When NaBrF2 (space group R-3m) (-3.6% biaxial strain parallel to (0001)) is calculated with DD-RSH-CAM, the theoretical smallest direct gap is 5.629 eV and the median energy of optical transitions is 14.53 eV.

We ran DFT (LDA) on Mo3Ta (space group Immm) and found that its N(E) within ~0.2 eV of EF is 0.479 states/eV per atom and its mean Fermi speed is 7.367 10⁵ m/s.

We ran MACE-MPA-0 (machine-learned potential) on RuSrO3 (space group Pnma) and found that its V/N is 12.5 Å³ per atom. Measurements on it find a volume of 12.08 Å³/atom (diffraction).

When SO3 (space group P-421c) (at 2 GPa) is calculated with rev-vdW-DF2, the me* is 0.76 m_0.